Calculated properties

compound & space group & system & functional & result & observed \\
\hline
CdPbP$_2$ & #122 & - & PBEsol & average volume per atom 26.5 A^3/atom & - \\
Ni4Sn5Ge3 & P-43m & +2.4% uniaxial strain along [001] & PBEsol & strain energy per atom 4.093 meV per atom; σ (uniaxial, tension positive) 3.053 GPa & - \\
Rb$_2$SnCd$_2$Te$_4$ & #12 & - & PBEsol & CBM effective mass 0.26 mₑ & - \\
Pt6CdAg3 & Pm & - & PBEsol & v$_L$ (polycrystal) 4.173 km/s; S-wave velocity of the polycrystalline material 1.957 km/s; Debye temperature (elastic) 262.3 K & - \\
NaLi$_2$AuI$_4$ & #121 & - & PBEsol & Debye temperature (elastic) 92.31 K & - \\
AuSnSb & #156 & - & HSE12s & average volume per atom 24.8 A^3/atom & - \\
NaInSe$_2$ & #122 & - & PBEsol & average volume per atom 30.0 A^3/atom & NaInSe2 (R-3m): volume = 23.79 Å³/atom (diffraction) \\
Cd$_2$ZnTe$_3$ & #156 & - & PBEsol & lowest zone-center optical phonon frequency (negative if imaginary) 26.86 cm-1 & - \\